Simulation summary

| Formula | Symmetry | System | experimental value | Theory | Calculated band gap [eV] |
|---|---|---|---|---|---|
| NbPt2 | Immm, no. 71 | - | - | N12 | 0.0 |
| Ca3Zn2Ga | P4/mmm, no. 123 | (100)-plane biaxial strain: +0.5% | - | HISS | 0.0 |
| ZrWSn2Se3S5 | P1, no. 1 | - | - | r²SCAN+D3(BJ)-ATM | 0.0 |
| SrZnO2 | P4/mmm, no. 123 | - | SrZnO2 (Pnma): band gap = 3.95 eV (nanostructure, optical absorption edge) | r²SCAN | 0.0 |
| CdAlAsSe | R3m | -3% biaxial strain in the (0001) plane, other dimensions held | - | LDA | 1.0 |
| LiZnAsO4 | I-4 | on the lattice of LiZnPO4 | - | TASK | 5.1 |
| BeSe | P42/mnm, no. 136 | under uniaxial strain of +2% in the [001] direction, other dimensions fixed | unstrained BeSe (F-43m): band gap = 4.0 eV | PBEsol0 | 4.3 |
| Cu6GaGe | P-6m2, no. 187 | with the lattice vectors of Cu6SnGe | - | HSE | 0.0 |
| B3N2P | I-4m2 | at 12 GPa | - | HSE | 2.3 |
| HfNi3 | Pm-3m, no. 221 | with the lattice vectors of HfIr3 | - | PBEsol+DMFT | 0.0 |
| LaPbO2Br | I4mm, no. 107 | (001)-plane biaxial strain: +1% | - | r²SCANh | 3.9 |
| Ti2Zn2C | R-3m, no. 166 | - | - | HSE12s+SOC | 0.0 |